Task: estimate the RPA@r2SCAN result for alpha-GaN.
Answer: ΔH_f -0.64 eV per atom
Experimentally, it has a formation enthalpy of -130 kJ/mol (a quantity whose measured values have been debated).

Q: What does HSE06 give for Zr6CdAg (Pm-3)?
A: The ΔH_f is -0.02 eV per atom.

Q: What does mBEEF give for Ti3GaB (Pm-3m)?
A: The ΔH_f is -0.45 eV per atom.

Q: What does PBEsol give for BeZn2SeTe2 (P63mc)?
A: The ΔH_f is -0.46 eV per atom.

Q: What does PBEsol give for ordered Cd0.5Zn0.5SnO2 (Pm)?
A: The ΔH_f is -1.23 eV per atom.

Task: estimate the LDA result for ordered RhCd0.5Zn1.5 (Cmmm).
Answer: ΔH_f -0.28 eV per atom

Task: estimate the PBEsol result for V2WC2 (R3m).
Answer: ΔH_f -0.42 eV per atom

Task: estimate the HSE06 result for ordered MgZr0.5Ti1.5O5 (Cm).
Answer: ΔH_f -3.19 eV per atom

Q: What does LDA give for Mn2W (C2/m) (remark: doubtful: it includes the strain energy of another functional's geometry)?
A: The ΔH_f is 0.17 eV per atom.

Task: estimate the HSE06 result for La2CuZnAl6 (P4mm).
Answer: ΔH_f -0.52 eV per atom

Q: What does LDA give for TiNbGaC (P-6m2)?
A: The ΔH_f is -0.73 eV per atom.

Task: estimate the HSE06 result for Mo2C (P-3m1).
Answer: ΔH_f -0.08 eV per atom
Experiment gives Mo2C (phase not stated) a formation enthalpy of -10.9 kcal/mol (298 K).

Task: estimate the LDA result for Nb2W4Mo3 (P-3m1) (remark: doubtful: it includes the strain energy of another functional's geometry).
Answer: ΔH_f -0.04 eV per atom

Task: estimate the HSE06 result for HfZr2MoN4 (Pmmm) (remark: doubtful: it includes the strain energy of another functional's geometry).
Answer: ΔH_f -1.40 eV per atom

Task: estimate the PET-OMAD-S+D3(BJ) (machine-learned potential) result for HgHI (P1).
Answer: ΔH_f -0.28 eV per atom

Task: estimate the PET-MAD-S 1.6 (machine-learned potential) result for TaCu5 (P4/mmm) (remark: doubtful: it relaxed to a cell whose proportions differ from the given one's by over 8%).
Answer: ΔH_f 0.07 eV per atom